Calculated properties

1. AgCd2GaSe4 (Cm): HSE06+D3 calculated band gap Eg 0.7 eV [measured: AgCd2GaSe4 (Pmn21): band gap 1.7 eV (293 K, optical absorption edge)]
2. SnGeS3 (P2_1/c): HSE06+D3 ΔHf -0.5 eV/atom
3. Ra5Nb4O15 (P-3m1): r2SCAN+rVV10 K0 120 GPa
4. stannite-type Cu2HgGeS4: r2SCAN+rVV10 G-modulus 28 GPa, elastic modulus (E) 76 GPa
5. (100) CrRh6Ga5 surface (Cmmm): r²SCAN γ_surf 1.6 J m⁻²
6. cubic SrMoO3 (Pm-3m): r²SCAN ρ 6.07 g/cm³, cohesive energy 5.81 eV/atom, DOS(EF) 0.285 per eV per atom [measured: density 6.12 g/cm³ (perovskite, from unit-cell volume)]
7. Ag2CdSnSe3S (Cm), (010) surface: r²SCAN (remark: on (010), next to Ag, Cd and Se) r2SCAN dissociative adsorption energy of H2 (adjacent fragments) 0.09 eV
8. (100) half-Heusler LuPdBi surface: r2SCAN+rVV10 γ_surf 1.3 J m⁻²
9. BiTa3O9 (Pnma): a fit to the RPA's screening (on r2SCAN's bands) reciprocal screening length 1.37 Å⁻¹
10. M-type hexaferrite BaM: r2SCAN+U G-modulus 81 GPa, elastic modulus (E) 212 GPa [measured: Young's modulus 152 GPa (298 K, isotropic material)]
11. Co2Ni4Cu (R-3m): r²SCAN ΔHf 0.0 eV/atom
12. dicobalt boride (Co2B) (I4/mcm), (211) slab: r²SCAN work function φ 5.0 eV
13. Pb3SnS4 (Pm-3m): r2SCAN+rVV10 atomic volume 26 Å^3/atom
14. CdAlSbTe (R3m), (11-20) surface: the study of adsorption in HSE06 (starting from r2SCAN+rVV10's structures) O adsorption energy (HSE06) -0.02 eV, S adsorption energy (HSE06) -0.33 eV, HSE06 adsorption energy of O relative to that of S 0.31 eV
15. BaY2NiO5 (Immm): r²SCAN maximum local magnetic moment 1.54 μB, magnetisation μ0M 0.00 T, FM stabilisation energy against the most favourable competing order -86 meV per magnetic atom
16. BiGaO3 (Pcca): DD-r2SCANH with spin-orbit coupling minimum direct energy gap less the fundamental gap with the dielectric-dependent hybrid DD-r²SCANH 0.05 eV
17. (10-14) Y2SiTe surface (R-3m): r²SCAN (remark: on (10−14), next to Si and Y) H2 dissociation barrier relative to the adsorbed molecule at the r2SCAN level 0.64 eV, dissociative adsorption barrier of gas-phase H2 (r2SCAN) 0.466 eV, r2SCAN dissociative adsorption energy of H2 (adjacent fragments) 0.36 eV, r2SCAN saddle-point energy for H2 dissociation 0.47 eV
18. Zr3GaC (Cmcm), interstitial aluminum: r²SCAN change in total magnetic moment of the cell on adding one Al atom 0.00 μB
19. orthorhombic diantimony triselenide (Pnma): HSE calculated Eg (direct) 1.44 eV, calculated electronic band gap Eg with SOC included 1.31 eV [measured: smallest direct gap 1.22 eV, band gap 1.2 eV (300 K)]
20. Mg2ZrO4 (C2/m): r²SCAN net magnetization 0.0 Bohr magnetons per atom
21. NaNbO2 (P63/mmc): r²SCAN K0 163 GPa
22. η-Mn3N2 (I4/mmm), neutral N vacancy, N-rich: r²SCAN formation energy E_f 1.6 eV
23. Mg3Au2Sn (P-3m1): r²SCAN ρ 8.42 g/cm³, E_compound − E_competing phases 95 meV per atom, cohesive energy 2.94 eV/atom, DOS(EF) 0.27 per eV per atom
24. Ga8RhTa7F48 (P1): r²SCAN ρ 4.27 g/cm³, E_compound − E_competing phases 149 meV per atom, cohesive energy 4.91 eV/atom